Relaxed structures from a DFT study of Na on Y's site in Y2O3 (Ia-3)

They can include metastable forms and reference structures, such as a clean host or a free molecule. Learned potentials proposed many of the starting structures, and made any amorphous part.

A periodic cell (NaO48Y31, charge -2), relaxed in HSE06 with forces of up to 0.14 eV/Å left:
80
Lattice="0 0 -10.6087 0 10.6087 0 10.6087 0 0" pbc="T T T"
Na 0.007 0.013 -10.596
Y 7.97 7.623 -10.59
Y 2.613 8.322 -10.597
O 3.808 1.383 -9.56
O 6.783 3.919 -9.574
O 1.487 6.655 -9.575
O 9 9.144 -9.443
O 1.05 3.809 -9.228
O 6.343 6.78 -9.226
O 4.306 9.125 -9.225
O 6.655 1.036 -9.122
O 9.442 1.605 -9.15
O 3.93 4.265 -9.114
O 9.223 6.3 -9.128
O 1.46 9.447 -9.008
Y 5.302 2.643 -8.316
Y 10.594 7.995 -8.327
Y 8.323 0.013 -7.996
Y 2.295 5.303 -7.968
Y 7.607 5.287 -7.971
Y 2.984 10.587 -7.972
Y 10.584 2.638 -7.625
Y 5.32 7.967 -7.612
O 1.381 1.052 -6.801
O 9.22 4.263 -6.784
O 3.929 6.346 -6.803
O 6.686 9.57 -6.785
O 4.266 1.497 -6.68
O 6.347 3.807 -6.681
O 1.037 6.783 -6.691
O 9.573 9.12 -6.657
O 6.799 6.678 -6.35
O 9.122 1.386 -6.303
O 1.495 3.93 -6.345
O 3.827 9.222 -6.348
Y 5.301 -0.001 -5.306
Y 10.607 0.001 -5.306
Y 2.643 2.294 -5.31
Y 7.967 3 -5.286
Y 5.303 5.303 -5.307
Y 10.605 5.304 -5.308
Y 2.64 7.609 -5.325
Y 7.964 8.313 -5.305
O 6.778 1.384 -4.267
O 3.805 3.93 -4.262
O 9.11 6.676 -4.269
O 1.482 9.223 -4.312
O 1.036 1.49 -3.955
O 9.571 3.826 -3.923
O 4.26 6.8 -3.934
O 6.34 9.111 -3.934
O 3.919 1.038 -3.826
O 6.676 4.262 -3.81
O 1.384 6.343 -3.833
O 9.225 9.556 -3.812
Y 5.288 2.642 -3.003
Y 0.02 7.97 -2.988
Y 7.624 0.021 -2.641
Y 2.998 5.325 -2.642
Y 8.312 5.304 -2.646
Y 2.282 10.592 -2.617
Y 0.008 2.611 -2.288
Y 5.304 7.965 -2.299
O 9.143 1.165 -1.609
O 1.384 4.304 -1.49
O 6.676 6.342 -1.5
O 1.171 8.996 -1.47
O 3.953 9.575 -1.49
O 6.298 1.483 -1.389
O 4.261 3.827 -1.391
O 9.555 6.798 -1.386
O 1.604 1.462 -1.167
O 6.798 9.225 -1.055
O 9.12 3.954 -1.036
O 3.826 6.688 -1.039
Y 5.305 0 -0.002
Y 7.993 2.283 -0.02
Y 2.637 2.987 -0.023
Y 0.001 5.304 -0.004
Y 5.303 5.302 -0.003

A periodic cell (NaO48Y31, charge +2), relaxed in HSE06 with forces of up to 0.19 eV/Å left:
80
Lattice="0 0 -10.6087 0 10.6087 0 10.6087 0 0" pbc="T T T"
Y 5.282 0.011 -10.556
Y 2.663 2.966 -10.605
Y 0.016 5.255 -10.561
Y 5.334 5.271 -10.592
Y 7.97 7.629 -10.551
Y 7.922 2.344 -10.487
Y 2.82 8.211 -10.402
Na 0.084 0.161 -10.321
O 1.497 6.634 -9.569
O 3.804 1.359 -9.544
O 6.806 3.901 -9.539
O 9.024 9.152 -9.396
O 1.071 3.785 -9.224
O 6.354 6.763 -9.208
O 4.347 9.094 -9.183
O 6.636 1.022 -9.094
O 9.415 1.613 -9.138
O 3.948 4.25 -9.105
O 9.235 6.297 -9.126
O 1.49 9.415 -9.114
Y 5.29 2.644 -8.27
Y 0.001 7.968 -8.308
Y 8.314 0.005 -7.952
Y 2.325 5.286 -7.955
Y 7.631 5.271 -7.957
Y 2.991 10.584 -7.964
Y 10.6 2.647 -7.627
Y 5.328 7.919 -7.587
O 1.405 1.032 -6.828
O 9.238 4.244 -6.783
O 3.943 6.34 -6.774
O 6.689 9.527 -6.778
O 4.275 1.467 -6.682
O 6.365 3.794 -6.664
O 1.065 6.794 -6.67
O 9.596 9.101 -6.528
O 1.513 3.926 -6.358
O 9.182 1.354 -6.268
O 6.824 6.656 -6.345
O 3.802 9.22 -6.32
Y 0.117 0.048 -5.37
Y 5.311 -0.001 -5.352
Y 2.705 2.352 -5.352
Y 0.028 5.263 -5.36
Y 7.895 8.226 -5.39
Y 7.988 2.981 -5.293
Y 5.319 5.279 -5.299
Y 2.676 7.591 -5.296
O 6.777 1.368 -4.256
O 3.856 3.915 -4.252
O 9.152 6.747 -4.23
O 1.477 9.175 -4.059
O 1.128 1.552 -4.011
O 9.595 3.845 -3.927
O 4.275 6.776 -3.91
O 6.418 9.084 -3.922
O 3.985 1.047 -3.814
O 6.722 4.259 -3.801
O 1.4 6.277 -3.817
O 9.416 9.797 -3.462
Y 0.02 7.735 -3.062
Y 5.33 2.685 -2.998
Y 2.395 0.133 -2.707
Y 3.045 5.271 -2.631
Y 8.313 5.257 -2.624
Y 7.373 10.595 -2.633
Y 0.136 2.714 -2.352
O 10.167 10.327 -2.352
Y 5.286 7.894 -2.272
O 9.395 0.762 -1.783
O 1.406 4.287 -1.485
O 6.72 6.332 -1.479
O 6.401 1.479 -1.358
O 4.291 3.789 -1.371
O 9.668 6.818 -1.353
O 3.741 9.48 -1.425
O 1.583 1.422 -1.17
O 9.147 3.804 -1.08
O 3.855 6.64 -1.013
O 6.693 9.213 -1.03

A periodic cell (NaO48Y31, charge +4), relaxed in HSE06 with forces of up to 0.12 eV/Å left:
80
Lattice="0 0 -10.6087 0 10.6087 0 10.6087 0 0" pbc="T T T"
Na 9.919 0.035 -10.597
Y 7.94 7.589 -10.596
Y 2.879 8.201 -10.556
Y 2.723 3.005 -10.543
O 3.907 1.37 -9.579
O 6.759 3.922 -9.584
O 1.479 6.803 -9.554
O 1.446 9.973 -9.649
O 8.971 9.103 -9.376
O 9.278 1.671 -9.167
O 1.058 3.806 -9.237
O 6.327 6.766 -9.238
O 4.259 9.101 -9.208
O 6.711 1.048 -9.112
O 3.9 4.251 -9.137
O 9.244 6.266 -9.13
Y 5.322 2.695 -8.298
Y 10.474 7.859 -8.299
Y 7.606 5.275 -7.959
Y 3.076 0.07 -7.927
Y 2.298 5.325 -7.946
Y 8.294 10.564 -7.894
Y 10.601 2.644 -7.613
Y 5.319 7.913 -7.598
O 1.388 0.981 -6.815
O 9.229 4.226 -6.798
O 3.909 6.341 -6.794
O 6.686 9.547 -6.8
O 4.261 1.485 -6.723
O 6.35 3.805 -6.693
O 1.027 6.79 -6.69
O 9.615 9.1 -6.632
O 1.485 3.905 -6.384
O 6.8 6.667 -6.357
O 9.164 1.354 -6.312
O 3.782 9.236 -6.347
Y 2.665 2.329 -5.339
Y 7.949 2.987 -5.313
Y 0.003 5.266 -5.344
Y 5.305 5.289 -5.314
Y 2.661 7.583 -5.297
Y 7.946 8.281 -5.327
Y 0.012 10.596 -5.269
Y 5.333 10.603 -5.344
O 6.783 1.373 -4.294
O 3.819 3.902 -4.276
O 9.118 6.667 -4.286
O 1.511 9.172 -4.061
O 6.344 9.098 -3.962
O 3.969 1.047 -3.875
O 1.137 1.47 -3.867
O 9.557 3.816 -3.944
O 4.245 6.754 -3.93
O 6.696 4.259 -3.825
O 1.358 6.287 -3.82
O 9.235 9.537 -3.807
Y 10.511 7.832 -3.124
Y 5.323 2.667 -3.028
Y 2.501 0.01 -2.806
Y 7.599 0.003 -2.705
Y 2.987 5.24 -2.676
Y 8.277 5.308 -2.683
Y 10.53 2.676 -2.405
Y 5.334 7.901 -2.364
O 9.119 1.209 -1.663
O 1.404 4.075 -1.472
O 6.702 6.34 -1.507
O 3.914 9.478 -1.505
O 6.291 1.459 -1.399
O 4.257 3.778 -1.382
O 9.666 6.88 -1.368
O 9.113 3.997 -1.078
O 3.824 6.639 -1.065
O 6.817 9.214 -1.074
O 1.615 0.945 -0.816
O 1.382 10.204 -0.436
Y 7.89 2.404 -0.121
Y 0.021 5.287 -0.027
Y 5.325 5.289 -0.03
Y 5.357 10.572 -0.039

A periodic cell (NaO48Y31, charge +4, net moment 2 μB), relaxed in HSE06 with forces of up to 0.19 eV/Å left:
80
Lattice="0 0 -10.6087 0 10.6087 0 10.6087 0 0" pbc="T T T"
Y 7.933 7.585 -10.592
Y 2.872 8.238 -10.559
Na 9.871 10.607 -10.578
Y 2.731 2.991 -10.527
O 1.417 9.972 -9.65
O 3.944 1.375 -9.587
O 6.747 3.961 -9.572
O 1.48 6.808 -9.565
O 8.957 9.088 -9.356
O 9.231 1.666 -9.185
O 1.043 3.792 -9.238
O 6.323 6.777 -9.233
O 4.275 9.117 -9.218
O 6.821 1.105 -9.117
O 3.899 4.249 -9.127
O 9.248 6.258 -9.136
Y 5.326 2.696 -8.283
Y 10.477 7.861 -8.305
Y 3.073 0.081 -7.951
Y 2.295 5.322 -7.949
Y 7.607 5.293 -7.944
Y 8.295 10.521 -7.845
Y 0.006 2.66 -7.576
Y 5.306 7.911 -7.598
O 1.392 0.98 -6.813
O 9.229 4.23 -6.799
O 3.909 6.335 -6.791
O 6.674 9.535 -6.797
O 4.258 1.486 -6.728
O 6.361 3.808 -6.688
O 1.029 6.792 -6.694
O 9.616 9.088 -6.608
O 1.483 3.901 -6.375
O 6.796 6.67 -6.353
O 3.763 9.234 -6.368
O 9.187 1.347 -6.303
Y 0.003 5.283 -5.362
Y 5.305 10.592 -5.362
Y 2.676 2.326 -5.341
Y 7.955 2.97 -5.326
Y 5.302 5.288 -5.317
Y 2.66 7.577 -5.3
Y 7.935 8.264 -5.327
Y 0.017 10.596 -5.265
O 6.768 1.35 -4.319
O 3.83 3.895 -4.27
O 9.112 6.668 -4.278
O 9.573 3.827 -3.957
O 6.314 9.077 -3.976
O 1.517 9.167 -4.039
O 3.971 1.045 -3.865
O 1.141 1.481 -3.858
O 4.243 6.75 -3.928
O 6.705 4.247 -3.831
O 1.357 6.277 -3.819
O 9.233 9.546 -3.765
Y 10.517 7.823 -3.118
Y 5.338 2.671 -3.04
Y 2.501 0.012 -2.789
Y 7.515 10.529 -2.772
Y 3.007 5.247 -2.677
Y 8.268 5.299 -2.686
Y 0.002 2.768 -2.45
Y 5.322 7.89 -2.351
O 9.121 1.185 -1.731
O 1.43 4.095 -1.476
O 6.694 6.321 -1.504
O 3.94 9.514 -1.488
O 6.416 1.47 -1.419
O 4.279 3.766 -1.372
O 9.658 6.859 -1.371
O 9.145 3.943 -1.107
O 3.809 6.658 -1.061
O 6.81 9.205 -1.084
O 1.529 0.94 -0.839
O 1.329 10.188 -0.447
Y 7.83 2.504 -0.066
Y 0.037 5.291 -0.017
Y 5.295 5.31 -0.014
Y 5.392 10.575 -0.017

A periodic cell (NaO48Y31, charge -1, net moment 1 μB), relaxed in HSE06 with forces of up to 0.12 eV/Å left:
80
Lattice="0 0 -10.6087 0 10.6087 0 10.6087 0 0" pbc="T T T"
Y 5.291 5.31 -10.607
Y 10.608 5.306 -10.598
Y 7.965 7.618 -10.59
Y 2.614 8.319 -10.595
Y 5.312 10.603 -10.6
Y 7.956 2.335 -10.524
Na 0.074 10.599 -10.504
O 3.807 1.38 -9.577
O 6.784 3.925 -9.559
O 1.478 6.65 -9.584
O 9.002 9.15 -9.447
O 9.444 1.596 -9.154
O 1.046 3.804 -9.232
O 6.342 6.777 -9.226
O 4.316 9.133 -9.236
O 6.648 1.052 -9.109
O 3.925 4.26 -9.113
O 9.216 6.296 -9.132
O 1.468 9.432 -8.998
Y 5.282 2.647 -8.298
Y 10.591 7.984 -8.323
Y 8.312 0.003 -7.982
Y 2.293 5.305 -7.967
Y 7.604 5.301 -7.953
Y 2.988 10.586 -7.973
Y 10.593 2.642 -7.614
Y 5.313 7.966 -7.616
O 1.381 1.048 -6.802
O 9.217 4.263 -6.788
O 3.927 6.346 -6.803
O 6.682 9.564 -6.786
O 4.254 1.499 -6.683
O 6.34 3.813 -6.683
O 1.036 6.788 -6.696
O 9.57 9.117 -6.65
O 3.816 9.22 -6.355
O 9.127 1.382 -6.307
O 1.497 3.932 -6.347
O 6.797 6.684 -6.347
Y 0.003 0.003 -5.306
Y 5.28 0.001 -5.331
Y 2.646 2.3 -5.311
Y 7.962 2.995 -5.306
Y 5.3 5.306 -5.309
Y 10.607 5.316 -5.321
Y 2.635 7.608 -5.323
Y 7.963 8.304 -5.314
O 6.769 1.37 -4.281
O 3.817 3.926 -4.26
O 9.107 6.683 -4.267
O 1.477 9.223 -4.295
O 1.041 1.502 -3.957
O 9.571 3.837 -3.94
O 4.259 6.801 -3.931
O 6.324 9.105 -3.942
O 3.924 1.041 -3.818
O 6.683 4.254 -3.82
O 1.385 6.34 -3.829
O 9.219 9.573 -3.78
Y 5.299 2.649 -3.01
Y 0.019 7.96 -2.978
Y 3.013 5.326 -2.656
Y 8.305 5.305 -2.656
Y 7.534 10.553 -2.711
Y 2.278 10.598 -2.617
Y 0.104 2.726 -2.344
Y 5.29 7.949 -2.29
O 9.17 1.166 -1.665
O 1.399 4.324 -1.491
O 6.671 6.33 -1.497
O 1.153 9.018 -1.452
O 3.952 9.587 -1.487
O 6.426 1.492 -1.4
O 4.271 3.809 -1.385
O 9.551 6.773 -1.381
O 1.543 1.473 -1.165
O 9.13 3.881 -1.07
O 6.787 9.217 -1.067
O 3.823 6.688 -1.042
Y 2.641 2.986 -0.012

A periodic cell (NaO48Y31, charge +3, net moment 3 μB), relaxed in HSE06 with forces of up to 0.22 eV/Å left:
80
Lattice="0 0 -10.6087 0 10.6087 0 10.6087 0 0" pbc="T T T"
Y 2.731 3.108 -10.552
Y 0.003 5.282 -10.575
Y 5.34 5.29 -10.608
Y 7.9 2.367 -10.497
Y 2.854 8.204 -10.405
Na 0.293 0.286 -10.104
O 3.759 1.367 -9.614
O 1.516 6.614 -9.577
O 6.808 3.931 -9.539
O 8.994 9.233 -9.445
O 1.052 3.809 -9.219
O 6.352 6.783 -9.233
O 4.371 9.124 -9.199
O 6.606 1.056 -9.106
O 9.405 1.605 -9.145
O 3.957 4.28 -9.088
O 9.236 6.393 -9.143
O 1.522 9.384 -9.086
Y 5.286 2.67 -8.263
Y 0.092 7.93 -8.289
Y 8.25 0.12 -7.878
Y 2.323 5.283 -7.919
Y 7.626 5.312 -7.94
Y 2.998 10.587 -7.935
Y 10.598 2.665 -7.598
Y 5.326 7.935 -7.575
O 1.375 1.024 -6.793
O 9.234 4.27 -6.787
O 3.921 6.349 -6.771
O 9.553 9.137 -6.773
O 6.675 9.569 -6.783
O 4.246 1.491 -6.693
O 6.357 3.802 -6.681
O 1.059 6.802 -6.673
O 6.788 6.662 -6.355
O 9.147 1.388 -6.277
O 1.498 3.921 -6.33
O 3.789 9.223 -6.319
Y 7.926 8.292 -5.379
Y 5.303 0 -5.344
Y 2.675 2.325 -5.325
Y 7.952 3.004 -5.31
Y 0.012 5.298 -5.338
Y 5.306 5.289 -5.303
Y 2.663 7.594 -5.275
Y 0.003 10.601 -5.322
O 6.798 1.357 -4.274
O 9.099 6.67 -4.274
O 3.839 3.899 -4.245
O 1.458 9.186 -4.103
O 1.093 1.487 -3.875
O 9.597 3.819 -3.929
O 4.249 6.767 -3.909
O 6.302 9.093 -3.934
O 9.158 9.534 -3.947
O 3.963 1.034 -3.819
O 6.709 4.246 -3.813
O 1.349 6.327 -3.793
Y 10.464 7.88 -3.111
Y 5.352 2.655 -2.99
Y 2.431 0.023 -2.761
Y 7.527 10.494 -2.752
Y 3.023 5.287 -2.665
Y 8.292 5.267 -2.661
Y 0.071 2.792 -2.41
Y 5.277 7.906 -2.305
O 9.656 0.649 -1.679
O 10.368 10.152 -1.688
O 1.409 4.205 -1.487
O 6.71 6.328 -1.498
O 6.504 1.442 -1.402
O 4.316 3.808 -1.371
O 9.613 6.8 -1.386
O 3.771 9.468 -1.438
O 9.149 3.799 -1.102
O 6.764 9.201 -1.063
O 1.841 1.296 -0.961
O 3.846 6.635 -1.026
Y 5.32 0.014 -0.004
Y 7.911 7.558 -0.033

A periodic cell (NaO48Y31, charge +1, net moment 1 μB), relaxed in DD-RSH-CAM with forces of up to 0.19 eV/Å left:
80
Lattice="0 0 -10.6087 0 10.6087 0 10.6087 0 0" pbc="T T T"
Y 5.321 0.021 -10.594
Y 2.696 3.01 -10.6
Y 0.026 5.281 -10.575
Y 5.344 5.282 -10.6
Y 7.976 7.627 -10.578
Y 7.92 2.355 -10.487
Y 2.851 8.217 -10.394
Na 0.227 0.231 -10.156
O 3.828 1.372 -9.554
O 1.51 6.637 -9.575
O 6.807 3.91 -9.535
O 9.03 9.15 -9.439
O 1.072 3.8 -9.22
O 6.358 6.768 -9.211
O 4.378 9.113 -9.187
O 6.641 1.039 -9.12
O 9.42 1.623 -9.141
O 3.956 4.266 -9.096
O 9.232 6.299 -9.149
O 1.538 9.4 -9.086
Y 5.29 2.649 -8.273
Y 10.607 7.976 -8.336
Y 8.322 10.604 -7.981
Y 2.309 5.29 -7.939
Y 7.627 5.295 -7.94
Y 3.009 10.596 -7.942
Y 10.595 2.651 -7.601
Y 5.34 7.927 -7.563
O 1.39 1.027 -6.812
O 9.233 4.252 -6.771
O 3.919 6.352 -6.758
O 6.692 9.551 -6.779
O 4.259 1.483 -6.681
O 6.364 3.804 -6.67
O 1.056 6.789 -6.675
O 9.604 9.122 -6.678
O 6.794 6.658 -6.352
O 9.155 1.372 -6.301
O 1.499 3.922 -6.346
O 3.804 9.223 -6.322
Y 7.946 8.303 -5.375
Y 5.305 -0.001 -5.342
Y 10.603 0.004 -5.314
Y 2.671 2.324 -5.34
Y 7.982 2.984 -5.301
Y 0.019 5.285 -5.327
Y 5.314 5.288 -5.299
Y 2.642 7.604 -5.277
O 6.784 1.355 -4.264
O 9.11 6.67 -4.265
O 3.843 3.908 -4.243
O 1.44 9.209 -4.052
O 1.089 1.514 -3.973
O 9.601 3.818 -3.919
O 4.246 6.769 -3.907
O 6.292 9.1 -3.934
O 9.13 9.529 -3.935
O 3.962 1.055 -3.817
O 6.718 4.239 -3.811
O 1.359 6.349 -3.812
Y 10.46 7.892 -3.112
Y 5.348 2.662 -2.996
Y 2.389 0.137 -2.696
Y 7.504 10.491 -2.745
Y 3.028 5.303 -2.649
Y 8.319 5.25 -2.641
Y 0.176 2.734 -2.33
Y 5.284 7.905 -2.286
O 9.569 0.636 -1.731
O 10.251 10.155 -1.661
O 1.419 4.312 -1.48
O 6.714 6.323 -1.488
O 6.492 1.447 -1.397
O 4.31 3.806 -1.378
O 9.627 6.805 -1.386
O 3.749 9.488 -1.411
O 1.669 1.507 -1.2
O 9.175 3.785 -1.087
O 6.718 9.2 -1.077
O 3.87 6.648 -1.012

A periodic cell (NaO48Y31), relaxed in DD-RSH-CAM with forces of up to 0.13 eV/Å left:
80
Lattice="0 0 -10.6087 0 10.6087 0 10.6087 0 0" pbc="T T T"
Y 0.015 5.289 -10.602
Y 7.936 7.627 -10.594
Y 2.885 8.132 -10.543
O 1.247 9.462 -9.763
O 3.828 1.392 -9.565
O 6.79 3.913 -9.571
O 1.522 6.666 -9.517
O 8.932 9.136 -9.4
O 1.057 3.815 -9.217
O 6.317 6.775 -9.228
O 4.255 9.132 -9.163
O 6.642 1.03 -9.142
O 9.389 1.636 -9.13
O 3.944 4.275 -9.127
O 9.229 6.329 -9.12
Y 10.524 7.95 -8.398
Y 5.322 2.664 -8.332
Y 8.301 0.026 -7.976
Y 7.606 5.281 -7.965
Y 3.081 0.077 -7.949
Y 2.307 5.293 -7.944
Y 10.578 2.635 -7.625
Y 5.327 7.945 -7.575
O 1.386 0.954 -6.861
O 9.22 4.255 -6.788
O 3.919 6.366 -6.769
O 6.685 9.564 -6.767
O 4.249 1.459 -6.717
O 6.357 3.807 -6.691
O 1.041 6.815 -6.699
O 9.621 9.123 -6.679
O 6.807 6.68 -6.353
O 9.167 1.372 -6.269
O 1.483 3.904 -6.344
O 3.785 9.243 -6.342
Y 2.642 2.295 -5.317
Y 7.978 2.994 -5.29
Y 0.004 5.296 -5.338
Y 5.311 5.294 -5.314
Y 2.637 7.612 -5.285
Y 7.973 8.324 -5.333
Y 0.004 10.597 -5.275
Y 5.315 10.592 -5.292
O 6.767 1.379 -4.276
O 3.822 3.899 -4.287
O 9.144 6.702 -4.253
O 1.069 1.485 -3.975
O 6.353 9.11 -3.953
O 1.48 9.196 -4.023
O 9.573 3.85 -3.934
O 4.25 6.774 -3.944
O 3.917 1.039 -3.819
O 6.693 4.257 -3.818
O 1.368 6.342 -3.833
O 9.226 9.525 -3.814
Y 5.307 2.646 -3.013
Y 10.524 7.876 -3.038
Y 7.616 0.026 -2.656
Y 3.009 5.275 -2.678
Y 2.37 0.088 -2.588
Y 8.315 5.286 -2.642
Y 0.016 2.653 -2.317
Y 5.342 7.935 -2.348
O 9.125 1.215 -1.649
O 1.394 4.335 -1.471
O 6.706 6.343 -1.504
O 3.924 9.483 -1.478
O 6.289 1.459 -1.398
O 4.267 3.81 -1.408
O 9.584 6.819 -1.376
O 1.608 1.524 -1.205
O 3.888 6.615 -1.101
O 6.782 9.22 -1.073
O 9.137 3.97 -1.037
O 1.11 9.185 -0.6
Y 5.325 0.01 -0.018
Na 10.404 0.262 -0.02
Y 7.972 2.308 -0.029
Y 2.646 3.014 -0.021
Y 5.344 5.257 -0.029

A periodic cell (NaO48Y31, charge -1, net moment 1 μB), relaxed in DD-RSH-CAM with forces of up to 0.15 eV/Å left:
80
Lattice="0 0 -10.6087 0 10.6087 0 10.6087 0 0" pbc="T T T"
Y 7.968 7.621 -10.585
Y 2.613 8.33 -10.603
Na 10.487 10.524 -10.595
Y 2.718 3.094 -10.546
O 3.781 1.402 -9.574
O 6.777 3.922 -9.562
O 1.48 6.657 -9.584
O 8.988 9.133 -9.424
O 1.071 3.827 -9.216
O 6.353 6.784 -9.221
O 4.292 9.137 -9.223
O 6.646 1.042 -9.129
O 9.432 1.611 -9.142
O 3.937 4.286 -9.114
O 9.228 6.291 -9.146
O 1.457 9.444 -9.019
Y 5.311 2.643 -8.306
Y 10.589 7.995 -8.324
Y 8.317 0.015 -7.99
Y 7.609 5.298 -7.967
Y 2.978 10.588 -7.966
Y 2.283 5.319 -7.946
Y 10.59 2.641 -7.615
Y 5.325 7.972 -7.611
O 1.383 1.056 -6.766
O 9.217 4.261 -6.777
O 3.926 6.353 -6.798
O 6.692 9.57 -6.781
O 4.258 1.493 -6.688
O 6.348 3.815 -6.69
O 1.039 6.776 -6.692
O 9.58 9.14 -6.654
O 9.136 1.397 -6.299
O 1.485 3.933 -6.332
O 6.791 6.686 -6.35
O 3.833 9.218 -6.348
Y 5.319 0.003 -5.321
Y 10.592 0.004 -5.304
Y 2.65 2.3 -5.302
Y 7.949 3.006 -5.304
Y 5.306 5.305 -5.31
Y 10.599 5.314 -5.314
Y 2.653 7.586 -5.332
Y 7.966 8.32 -5.311
O 6.776 1.396 -4.262
O 3.823 3.922 -4.253
O 9.116 6.687 -4.262
O 1.483 9.2 -4.33
O 1.072 1.466 -3.873
O 9.547 3.831 -3.925
O 4.254 6.783 -3.926
O 6.348 9.12 -3.932
O 3.931 1.03 -3.847
O 6.678 4.259 -3.819
O 1.384 6.336 -3.824
O 9.225 9.556 -3.811
Y 5.294 2.64 -3
Y 0.009 7.962 -2.992
Y 3.004 5.305 -2.651
Y 8.293 5.33 -2.654
Y 2.346 10.479 -2.744
Y 7.611 0.019 -2.643
Y 10.509 2.664 -2.349
Y 5.311 7.961 -2.3
O 9.146 1.182 -1.606
O 1.398 4.177 -1.487
O 6.685 6.357 -1.495
O 1.177 9.054 -1.489
O 3.954 9.561 -1.503
O 6.305 1.475 -1.388
O 4.275 3.847 -1.373
O 9.568 6.793 -1.387
O 1.657 1.424 -1.163
O 9.112 3.963 -1.061
O 6.791 9.226 -1.054
O 3.825 6.683 -1.047
Y 7.98 2.294 -0.007
Y 5.333 5.33 -0.004
Y 10.603 5.298 0
Y 5.299 10.606 -0.007

A periodic cell (NaO48Y31, charge -2), relaxed in DD-RSH-CAM:
80
Lattice="0 0 -10.6087 0 10.6087 0 10.6087 0 0" pbc="T T T"
Na 0.004 0.01 -10.599
Y 7.966 7.616 -10.587
Y 2.617 8.32 -10.598
O 3.812 1.385 -9.558
O 6.772 3.92 -9.567
O 1.478 6.657 -9.574
O 8.994 9.131 -9.426
O 1.052 3.813 -9.227
O 6.343 6.772 -9.219
O 4.307 9.132 -9.22
O 6.655 1.037 -9.132
O 9.427 1.609 -9.137
O 3.925 4.263 -9.123
O 9.217 6.3 -9.135
O 1.472 9.428 -9.002
Y 5.3 2.641 -8.321
Y 10.594 7.992 -8.323
Y 8.318 0.013 -7.994
Y 2.288 5.301 -7.969
Y 7.604 5.288 -7.969
Y 2.99 10.584 -7.971
Y 10.583 2.641 -7.62
Y 5.319 7.966 -7.607
O 1.383 1.053 -6.798
O 9.216 4.264 -6.776
O 3.924 6.348 -6.795
O 6.687 9.565 -6.776
O 4.262 1.489 -6.683
O 6.346 3.816 -6.686
O 1.043 6.773 -6.691
O 9.57 9.129 -6.659
O 6.792 6.683 -6.351
O 9.131 1.39 -6.303
O 1.488 3.927 -6.348
O 3.834 9.217 -6.347
Y 5.304 -0.001 -5.307
Y 2.64 2.29 -5.309
Y 7.965 3.004 -5.293
Y -0.001 5.304 -5.306
Y 5.303 5.305 -5.306
Y 2.64 7.604 -5.322
Y 7.966 8.319 -5.303
Y 10.608 10.607 -5.307
O 6.772 1.392 -4.266
O 3.816 3.925 -4.264
O 9.118 6.68 -4.268
O 1.476 9.218 -4.311
O 1.035 1.478 -3.954
O 9.563 3.834 -3.923
O 4.259 6.793 -3.927
O 6.343 9.119 -3.93
O 3.919 1.043 -3.838
O 6.682 4.259 -3.818
O 1.39 6.344 -3.838
O 9.223 9.556 -3.816
Y 5.287 2.641 -3.006
Y 0.022 7.967 -2.995
Y 7.616 0.023 -2.643
Y 3.003 5.318 -2.646
Y 8.318 5.308 -2.645
Y 2.288 10.595 -2.618
Y 0.013 2.618 -2.292
Y 5.308 7.967 -2.292
O 9.13 1.185 -1.616
O 1.389 4.308 -1.479
O 6.68 6.344 -1.492
O 1.186 8.992 -1.482
O 3.952 9.571 -1.482
O 6.3 1.477 -1.393
O 4.263 3.836 -1.394
O 9.555 6.795 -1.387
O 1.608 1.474 -1.183
O 6.795 9.224 -1.055
O 9.128 3.952 -1.04
O 3.834 6.688 -1.047
Y 5.303 0 -0.003
Y 7.991 2.288 -0.015
Y 2.64 2.991 -0.028
Y 5.303 5.304 -0.003
Y 10.607 5.304 -0.003

A periodic cell (NaO48Y31, charge -1, net moment 1 μB), relaxed in DD-RSH-CAM:
80
Lattice="0 0 -10.6087 0 10.6087 0 10.6087 0 0" pbc="T T T"
Y 5.292 5.311 -10.605
Y 10.605 5.304 -10.598
Y 7.966 7.614 -10.59
Y 2.613 8.318 -10.596
Y 5.31 10.604 -10.604
Na 0.093 -0.001 -10.482
Y 7.945 2.343 -10.523
O 3.813 1.383 -9.574
O 6.775 3.922 -9.552
O 1.468 6.651 -9.581
O 9 9.14 -9.436
O 9.425 1.604 -9.151
O 1.049 3.81 -9.23
O 6.344 6.773 -9.222
O 4.317 9.142 -9.231
O 6.645 1.061 -9.117
O 3.92 4.26 -9.121
O 9.211 6.295 -9.14
O 1.482 9.413 -8.988
Y 5.276 2.651 -8.298
Y 10.591 7.985 -8.321
Y 8.313 0.004 -7.985
Y 2.287 5.305 -7.968
Y 7.599 5.302 -7.954
Y 2.987 10.581 -7.972
Y 10.588 2.642 -7.615
Y 5.311 7.964 -7.614
O 1.381 1.05 -6.797
O 9.211 4.261 -6.782
O 3.921 6.348 -6.796
O 6.682 9.561 -6.781
O 4.251 1.489 -6.69
O 6.344 3.818 -6.684
O 1.04 6.778 -6.696
O 9.565 9.128 -6.652
O 6.79 6.687 -6.352
O 3.825 9.217 -6.358
O 9.131 1.388 -6.312
O 1.486 3.929 -6.35
Y 5.277 0 -5.335
Y 10.607 0.007 -5.305
Y 2.647 2.295 -5.319
Y 7.965 3 -5.304
Y 5.3 5.306 -5.31
Y 10.603 5.319 -5.326
Y 2.635 7.608 -5.325
Y 7.962 8.304 -5.32
O 6.76 1.37 -4.281
O 3.821 3.923 -4.259
O 9.113 6.687 -4.265
O 1.467 9.222 -4.299
O 1.047 1.502 -3.956
O 9.575 3.845 -3.937
O 4.255 6.794 -3.93
O 6.322 9.109 -3.94
O 3.922 1.046 -3.829
O 6.685 4.25 -3.827
O 1.388 6.341 -3.837
O 9.204 9.57 -3.788
Y 5.3 2.649 -3.011
Y 0.02 7.962 -2.984
Y 3.021 5.329 -2.656
Y 8.307 5.303 -2.656
Y 7.513 10.543 -2.722
Y 2.275 10.597 -2.619
Y 0.122 2.741 -2.345
Y 5.284 7.944 -2.286
O 9.182 1.154 -1.664
O 1.407 4.326 -1.489
O 6.674 6.332 -1.49
O 1.166 9.013 -1.463
O 3.949 9.584 -1.481
O 6.431 1.483 -1.405
O 4.27 3.817 -1.388
O 9.549 6.766 -1.386
O 1.55 1.487 -1.181
O 9.14 3.877 -1.078
O 6.778 9.212 -1.076
O 3.832 6.686 -1.044
Y 2.643 2.991 -0.012
